Within DFT (PBEsol), zinc-blende AlAs (F-43m) is found to have a computed widest gap near the Fermi level of 1.384 eV and a computed gap between filled and empty levels of 1.384 eV. As measured, it has a band gap of 2.16 eV (298 K). Fe1 Mg3 S8 (R3̄) was studied in PBEsol0, where its computed widest gap near the Fermi level equals 3.300 eV and its computed gap between filled and empty levels equals 3.300 eV. Within PBE+D3(BJ), a neutral vacant oxygen site (VO) (site 2 of 2) in lanthanum aluminate (LaAlO₃) (Imma) (40-atom supercell) is found to have a computed widest gap near the Fermi level of 2.154 eV and a computed gap between filled and empty levels of 1.440 eV. Measurements on undoped LaAlO3 (perovskite, R-3c) find a band gap of 5.6 eV. IGZO (InGaZnO₄) (R3m) was studied in HSE06@PBE, where its computed widest gap near the Fermi level equals 3.085 eV and its computed gap between filled and empty levels equals 3.085 eV. Experiment gives InGaZnO4 (R-3m) a band gap of 3.5 eV (single crystal). Substitutional copper on the magnesium site (CuMg) (site 1 of 2) in Mg1 O3 Zn2 (Cm) (site fraction 1/6) was studied in PBE0 (remark: doubtful), where its computed widest gap near the Fermi level equals 3.696 eV. Experimentally, Mg1 O3 Zn2 (alloy, P63mc) has a band gap of 3.99 eV (film, optical transmission). Within GFN1-xTB (tight binding), As substituting for Ge in GeSi2 (P-3m1) (1 in 8) is found to have a computed widest gap near the Fermi level of 0.487 eV and a computed gap between filled and empty levels of 0.000 eV. ordered WSe₀.₅Te₁.₅ (P3m1) was studied in DFT-LDA, where its computed widest gap near the Fermi level equals 0.673 eV and its computed gap between filled and empty levels equals 0.673 eV. A neutral Ti vacancy (4-fold site) in a sheet of Ti2N2FBr (24-atom cell) was studied in DFT (PBEsol), where its computed widest gap near the Fermi level equals 0.612 eV and its computed gap between filled and empty levels equals 0.225 eV. Within HSE06@PBE, ordered Hf₀.₂₅Zr₀.₇₅O₂ (I4̄2m) is found to have a computed widest gap near the Fermi level of 6.153 eV and a computed gap between filled and empty levels of 6.153 eV. Ge1 N4 Si2 (Pm) was studied in HSE06@PBE, where its computed widest gap near the Fermi level equals 4.989 eV and its computed gap between filled and empty levels equals 4.989 eV. N substituting for O (site 12 of 12) in Sb2WO6 (P-1) (1 in 24) was studied in mBJ, where its computed widest gap near the Fermi level equals 1.475 eV and its computed gap between filled and empty levels equals 0.000 eV. Experiment gives Sb2WO6 (P-1) a band gap of 2.42 eV (nanostructure, UV-vis absorption edge of a suspension). ordered CuIn₀.₅Al₀.₅O₂ (P6̄m2) was studied in HSE06 hybrid DFT, where its computed widest gap near the Fermi level equals 1.891 eV and its computed gap between filled and empty levels equals 1.891 eV.